Calculated properties

MnCuAl2 (P4/mmm); HISS; calculated E<sub>g</sub>: 0.00 eV
rock-salt InTe, under +4.5% shear between [001] and [110]; DFT (PBEsol); calculated E<sub>g</sub>: 0.00 eV; vs measured: unstrained InTe (tetragonal TlSe-type, I4/mcm): band gap 0.4 eV (77 K, scanning tunnelling spectroscopy)
Ga<sub>7</sub>P<sub>3</sub>As<sub>3</sub>Sb (#160), +1.2% [0001] uniaxial strain; DFT (LDA); calculated E<sub>g</sub>: 0.00 eV
zinc-blende BeTe, under +2.25% shear between [110] and [001]; revPBE0; calculated E<sub>g</sub>: 3.34 eV; vs measured: unstrained BeTe (F-43m): band gap 2.8 eV (indirect)
CaB2SiS6 (P1); GW (G0W0@HSE06); calculated E<sub>g</sub>: 4.45 eV
Zn<sub>2</sub>PtY<sub>3</sub> (#164); hybrid DFT (HSE06); calculated E<sub>g</sub>: 0.00 eV
RuPt (Pmmn); hybrid DFT (HSE06); calculated E<sub>g</sub>: 0.00 eV
Al<sub>5</sub>GaPAs<sub>5</sub> (#156); DFT (LDA); calculated E<sub>g</sub>: 1.36 eV
La<sub>2</sub>Ge<sub>2</sub>Se (#166), P = 6 GPa; hybrid DFT (HSE06); calculated E<sub>g</sub>: 0.00 eV
Rb<sub>2</sub>SeBr<sub>6</sub> (#225), fixed Rb<sub>2</sub>SeCl<sub>6</sub> cell; hybrid DFT (HSE06); calculated E<sub>g</sub>: 2.27 eV
Al<sub>2</sub>GaP<sub>3</sub> (#156), (0001) in-plane biaxial strain of -3.6%, no out-of-plane cell relaxation; DD-RSH-CAM; calculated E<sub>g</sub>: 1.97 eV
ZrS<sub>3</sub> (#11), +2.25% [100] uniaxial strain; TM; calculated E<sub>g</sub>: 1.21 eV; vs measured: unstrained ZrS3 (P21/m): band gap 1.91 eV